First-principles data

Q: What does r²SCAN give for MgO5SiTi (Cc) (remark: without LO-TO splitting)?
A: The highest phonon wavenumber at q = 0 (without LO–TO splitting) is 1009 1/cm.

Q: What does r²SCAN give for CuFO3Ta (P-1) (remark: without LO-TO splitting)?
A: The highest phonon wavenumber at q = 0 (without LO–TO splitting) is 956 1/cm.

Q: What does r2SCAN+U give for O12TaTi5 (C2/m) (remark: has imaginary modes; without LO-TO splitting)?
A: The highest phonon wavenumber at q = 0 (without LO–TO splitting) is 823 1/cm.

Q: What does r2SCAN+U give for FeOSSn (P4/nmm) (remark: has imaginary modes; without LO-TO splitting)?
A: The highest phonon wavenumber at q = 0 (without LO–TO splitting) is 536 1/cm.

Q: What does r2SCAN+rVV10 give for β-beryllium iodide (remark: without LO-TO splitting)?
A: The highest phonon wavenumber at q = 0 (without LO–TO splitting) is 498 1/cm.

Q: What does r²SCAN give for TiNb(PO4)3 (R3c) (remark: without LO-TO splitting)?
A: The highest phonon wavenumber at q = 0 (without LO–TO splitting) is 1277 1/cm.

Task: estimate the r²SCAN result for hexagonal neodymium oxide (remark: without LO-TO splitting).
Answer: highest phonon wavenumber at q = 0 (without LO–TO splitting) 464 1/cm
In the lab, Nd2O3 (P-3m1) shows a highest zone-centre phonon of 437 cm⁻¹ (powder, Raman spectroscopy).

Task: estimate the r2SCAN+U result for NiO6Y2Zn (R-3) (remark: without LO-TO splitting).
Answer: highest phonon wavenumber at q = 0 (without LO–TO splitting) 670 1/cm